HfGeS (P4/nmm): theory against experiment

### Lattice constant a
| source | value | notes |
|---|---|---|
| experiment | 3.61 Å | - |
| DFT-PBEsol | 3.585 Å | calculated |
| DFT (r2SCAN) | 3.617 Å | calculated |

### Density
| source | value | notes |
|---|---|---|
| experiment | 9.09 g/cm³ | tetragonal, X-ray density |
| r²SCAN+rVV10 | 9.11 g/cm³ | calculated |
| revTPSS | 9.17 g/cm³ | calculated |
| DFT-PBEsol | 9.27 g/cm³ | calculated |
| DFT-PBE | 8.9 g/cm³ | calculated |
| DFT (r2SCAN) | 9.02 g/cm³ | calculated |

### Volume
| source | value | notes |
|---|---|---|
| experiment | 17.25 Å³/atom | diffraction |
| PET-OMat-S (machine-learned potential) | 17.53 Å³/atom | calculated |
| rev-vdW-DF2 | 17.54 Å³/atom | calculated |
| HISS | 17.14 Å³/atom | calculated |
| r²SCAN+rVV10 | 17.2 Å³/atom | calculated |
| hybrid DFT (HSE06) | 17.29 Å³/atom | calculated |
| DFT-PBEsol | 16.92 Å³/atom | calculated |
| PET-OMAD-S (machine-learned potential) | 16.91 Å³/atom | calculated |
| DFT-PBE | 17.61 Å³/atom | calculated |
| revTPSS | 17.09 Å³/atom | calculated |
| DFT (r2SCAN) | 17.37 Å³/atom | calculated |
| r²SCAN+SOC | 17.35 Å³/atom | calculated |
| DFT (LDA) | 16.52 Å³/atom | calculated |

### Lattice constant c
| source | value | notes |
|---|---|---|
| experiment | 7.94 Å | diffraction |
| DFT-PBEsol | 7.874 Å | calculated |
| DFT (r2SCAN) | 7.965 Å | calculated |